DFT results

| crystal | space group | theory | remark | result | experimental value |
|---|---|---|---|---|---|
| LaAsP4 | P21/m, monoclinic | DFT-r2SCAN | - | lattice thermal conductivity along the a axis at 300 K from the Boltzmann transport equation with r2SCAN 2.95 W m-1 K-1; component of the lattice thermal conductivity tensor along b at 300 K (DFT-r2SCAN, BTE) 5.51 W m-1 K-1; lattice thermal conductivity κL in the c direction at 300 K from the phonon BTE with the r2SCAN functional 4.53 W m-1 K-1; Λ50 at 300 K (phonon BTE, r2SCAN) 53.3 nm; κL (avg., isotopically pure, 300 K, r2SCAN-BTE) 4.19 W m-1 K-1; four-phonon contribution to the total scattering rate of heat-carrying phonons at 300 K (BTE, r2SCAN) 5.3 % | - |
| chalcopyrite copper indium telluride | - | r²SCAN+rVV10 | - | lattice thermal conductivity along the a axis at 300 K from the Boltzmann transport equation with r2SCAN 8.20 W m-1 K-1; component of the lattice thermal conductivity tensor along b at 300 K (DFT-r2SCAN, BTE) 8.20 W m-1 K-1; lattice thermal conductivity κL in the c direction at 300 K from the phonon BTE with the r2SCAN functional 8.04 W m-1 K-1; Λ50 at 300 K (phonon BTE, r2SCAN) 139.0 nm; κL (avg., isotopically pure, 300 K, r2SCAN-BTE) 8.25 W m-1 K-1; four-phonon contribution to the total scattering rate of heat-carrying phonons at 300 K (BTE, r2SCAN) 18.6 % | thermal conductivity 5.4 W/(m K) (300 K), thermal conductivity 4.9 W/(m K) (chalcopyrite, 300 K) |
| In2BiP | I-42d, tetragonal | DFT-r2SCAN | without scattering by electrons | lattice thermal conductivity along the a axis at 300 K from the Boltzmann transport equation with r2SCAN 6.33 W m-1 K-1; component of the lattice thermal conductivity tensor along b at 300 K (DFT-r2SCAN, BTE) 6.33 W m-1 K-1; lattice thermal conductivity κL in the c direction at 300 K from the phonon BTE with the r2SCAN functional 5.22 W m-1 K-1; κL (avg., isotopically pure, 300 K, r2SCAN-BTE) 5.97 W m-1 K-1; lattice thermal conductivity along the most conductive direction at 300 K (BTE, r2SCAN) 6.33 W m-1 K-1 | - |
| clinoenstatite (magnesium metasilicate) | - | DFT-r2SCAN | - | lattice thermal conductivity along the a axis at 300 K from the Boltzmann transport equation with r2SCAN 8.28 W m-1 K-1; component of the lattice thermal conductivity tensor along b at 300 K (DFT-r2SCAN, BTE) 7.95 W m-1 K-1; lattice thermal conductivity κL in the c direction at 300 K from the phonon BTE with the r2SCAN functional 11.31 W m-1 K-1; Λ50 at 300 K (phonon BTE, r2SCAN) 39.3 nm; κL (avg., isotopically pure, 300 K, r2SCAN-BTE) 8.96 W m-1 K-1; four-phonon contribution to the total scattering rate of heat-carrying phonons at 300 K (BTE, r2SCAN) 5.9 % | MgSiO3 (enstatite, Pbca): thermal conductivity 4.5 W/(m K) (298 K, average of literature measurements, mostly 20-35 C), thermal conductivity 4.47 W/(m K) (293 K) |
| Cd4BeTe5 | I-4 | DFT-r2SCAN | - | lattice thermal conductivity along the a axis at 300 K from the Boltzmann transport equation with r2SCAN 4.05 W m-1 K-1; component of the lattice thermal conductivity tensor along b at 300 K (DFT-r2SCAN, BTE) 4.05 W m-1 K-1; lattice thermal conductivity κL in the c direction at 300 K from the phonon BTE with the r2SCAN functional 3.53 W m-1 K-1; Λ50 at 300 K (phonon BTE, r2SCAN) 186.3 nm; κL (avg., isotopically pure, 300 K, r2SCAN-BTE) 3.92 W m-1 K-1; four-phonon contribution to the total scattering rate of heat-carrying phonons at 300 K (BTE, r2SCAN) 16.7 % | - |
| CeZr7O16 | P-4m2, tetragonal | DFT-r2SCAN | - | lattice thermal conductivity along the a axis at 300 K from the Boltzmann transport equation with r2SCAN 2.88 W m-1 K-1; component of the lattice thermal conductivity tensor along b at 300 K (DFT-r2SCAN, BTE) 2.88 W m-1 K-1; lattice thermal conductivity κL in the c direction at 300 K from the phonon BTE with the r2SCAN functional 2.72 W m-1 K-1; Λ50 at 300 K (phonon BTE, r2SCAN) 4.1 nm; κL (avg., isotopically pure, 300 K, r2SCAN-BTE) 2.84 W m-1 K-1; four-phonon contribution to the total scattering rate of heat-carrying phonons at 300 K (BTE, r2SCAN) 11.5 % | - |
| CuZn3GaS5 | P1, triclinic | DFT-r2SCAN | - | lattice thermal conductivity along the a axis at 300 K from the Boltzmann transport equation with r2SCAN 16.74 W m-1 K-1; component of the lattice thermal conductivity tensor along b at 300 K (DFT-r2SCAN, BTE) 14.90 W m-1 K-1; lattice thermal conductivity κL in the c direction at 300 K from the phonon BTE with the r2SCAN functional 14.90 W m-1 K-1; Λ50 at 300 K (phonon BTE, r2SCAN) 316.4 nm; κL (avg., isotopically pure, 300 K, r2SCAN-BTE) 15.82 W m-1 K-1; four-phonon contribution to the total scattering rate of heat-carrying phonons at 300 K (BTE, r2SCAN) 13.7 % | - |
| K2Zn5As4 | Cmcm | r²SCAN+rVV10 | - | lattice thermal conductivity along the a axis at 300 K from the Boltzmann transport equation with r2SCAN 1.69 W m-1 K-1; component of the lattice thermal conductivity tensor along b at 300 K (DFT-r2SCAN, BTE) 1.33 W m-1 K-1; lattice thermal conductivity κL in the c direction at 300 K from the phonon BTE with the r2SCAN functional 1.61 W m-1 K-1; Λ50 at 300 K (phonon BTE, r2SCAN) 24.5 nm; κL (avg., isotopically pure, 300 K, r2SCAN-BTE) 1.55 W m-1 K-1; four-phonon contribution to the total scattering rate of heat-carrying phonons at 300 K (BTE, r2SCAN) 7.8 % | - |